According to r2SCAN, CdSb-type zinc monoantimonide has a volume of 24.4 Å³/atom. As measured, ZnSb (Pbca) has a volume of 24.41 Å³/atom (diffraction).